Calculated properties

1. GaAl3Sb3As [Amm2]: DFT (r2SCAN) cell volume per atom 27.8 Å³/atom
2. Al2GaP3 [P3m1, #156]: DFT (LDA) cell volume per atom 19.9 Å³/atom
3. ZnWO4 [P2/c]: PET-OMAD-S (machine-learned potential) cell volume per atom 10.9 Å³/atom [experiment: volume = 11.03 Å³/atom (diffraction)]
4. MgCo6Si6 [P6/mmm]: PET-OMat-S (machine-learned potential) cell volume per atom 11.9 Å³/atom
5. fergusonite yttrium niobate [C2/c, #15]: DFT (PBEsol) cell volume per atom 12.1 Å³/atom [experiment: volume = 12.36 Å³/atom (diffraction)]
6. ordered Mg0.5Zn0.5Ga2O4 [F-43m, #216]: SevenNet-0 (machine-learned potential) cell volume per atom 10.8 Å³/atom
7. Cu2WS4 (copper tungsten sulfide) [P-42m, #111]: PBE+D3(BJ) cell volume per atom 20.9 Å³/atom
8. corundum-type Ti2O3 [R-3c]: SevenNet-0 (machine-learned potential) cell volume per atom 10.6 Å³/atom [experiment: volume = 10.44 Å³/atom (diffraction)]
9. rock-salt ZnO [Fm-3m]: DFT (PBEsol) cell volume per atom 9.7 Å³/atom [experiment: ZnO (P63mc): volume = 11.90 Å³/atom (293 K, diffraction)]
10. ordered HgSe0.5Te0.5 [Pmc21, #26]: Stillinger-Weber (force field) cell volume per atom 30.8 Å³/atom
11. HfZrO4 [I41/a]: DFT (PBEsol) cell volume per atom 11.0 Å³/atom
12. Fe4SbAs3S4 [P1, #1]: PET-OMat-S (machine-learned potential) cell volume per atom 15.0 Å³/atom
13. SnSi2Ge3 [I-4m2, #119]: DFT (PBEsol) cell volume per atom 23.6 Å³/atom
14. In4B4N4As3P [P3m1, #156]: PET-OMat-S (machine-learned potential) cell volume per atom 15.0 Å³/atom
15. β-hafnium nitride iodide: PET-OMat-S+D3(BJ) (machine-learned potential) cell volume per atom 20.3 Å³/atom
16. PdSbSe [P213, #198]: PET-MAD-S 1.6 (machine-learned potential) cell volume per atom 21.8 Å³/atom [experiment: volume = 21.02 Å³/atom (diffraction)]